orthorhombic Sr2IrPtGe6 (Amm2); optB88-vdW; density of states within about 0.4 eV of the Fermi level 0.341 states/eV per atom; highest zone-centre vibration of the computed cell 230.7 cm⁻¹
tetragonal KBaOH (P4/nmm); SevenNet-l3i5 (machine-learned potential); energy of formation -1.1 eV/atom
rhombohedral InGa3AlN5 (R3m), under biaxial strain of -0.8% in the (0001) plane; PBEsol; lowest optical phonon at the zone centre (negative if imaginary) 66.19 cm⁻¹
tetragonal NbZnIn2 (P4/mmm); r2SCAN; density of states within about 0.2 eV of the Fermi level 0.601 states/eV per atom; mean Fermi velocity 4.632 10⁵ m/s; Drude plasma energy (mean over directions) 4.927 eV; Drude plasma energy (in the basal plane) 4.877 eV; Drude plasma energy (along c) 5.026 eV; resistivity times mean free path, ρλ (mean over directions) 13.38 10⁻¹⁶ Ω m²
monoclinic rhodium bromide (C2/m); PBEsol+DMFT; largest lasting moment of a d shell in the paramagnet 0.000 μB; largest instantaneous moment of a d shell 1.132 μB
monoclinic Ta2Mo2CN3 (Pm); PBEsol; bulk modulus 366 GPa
NaAlNH (P63mc); LDA; volume 11 Å³/atom
rhombohedral AuInS2 (R-3m); r2SCAN; volume 24 Å³/atom
r-boron nitride, uniaxial strain ε = -2% along [11-20]; sX-LDA; theoretical band gap 4.9 eV; vs measured: unstrained BN (3-layer polytype, R3m): optical gap = 5.95 eV (8 K, micro-photoluminescence)
GeSi7 (R3); r2SCAN; volume 19 Å³/atom
triclinic CsSiS3 (P-1), keeping the CsSiSe3 lattice; HSE06; mean distance to the nearest neighbour 2.365 Å; mean distance from the S site to its first shell of neighbours 2.135 Å
monoclinic Ba3SrGe2Se8 (Pm); PET-OMat-S (machine-learned potential); energy of formation -1.3 eV/atom